DFT results

Calculations on YSc6AlN8 (Pm) with SevenNet-l3i5 (machine-learned potential) (remark: without LO-TO splitting) yield a top zone-centre optical mode of 681 1/cm. With PET-OMat-S (machine-learned potential), we obtain for KAgMnS2 (I-4m2) (remark: not the ground state; without LO-TO splitting) a top zone-centre optical mode of 249 1/cm. Calculations on GaBP2 (P-4m2) with DFT-LDA (remark: without LO-TO splitting) yield a top zone-centre optical mode of 677 1/cm. With GGA-PBEsol, we obtain for MgZn2O3 (P3m1) (at 4 GPa) (remark: without LO-TO splitting) a top zone-centre optical mode of 603 1/cm. Calculations on a nanosheet of niobium diselenide with SevenNet-0 (machine-learned potential) (remark: without LO-TO splitting) yield a top zone-centre optical mode of 270 1/cm. Calculations on NaCl-type yttrium phosphide with MACE-MPA-0 (machine-learned potential) (remark: without LO-TO splitting) yield a top zone-centre optical mode of 240 1/cm. As measured, unstrained InSb (zinc blende, F-43m) has a highest zone-centre phonon of 180 cm⁻¹ (Raman spectroscopy). Calculations on wurtzite indium antimonide (under biaxial strain of +2% in the (0001) plane, other dimensions fixed) with GGA-PBEsol (remark: without LO-TO splitting) yield a top zone-centre optical mode of 165 1/cm. With GGA-PBEsol, we obtain for D022 niobium trialuminide (under uniaxial strain of +3.6% in the [001] direction, other dimensions fixed) (remark: without LO-TO splitting) a top zone-centre optical mode of 355 1/cm.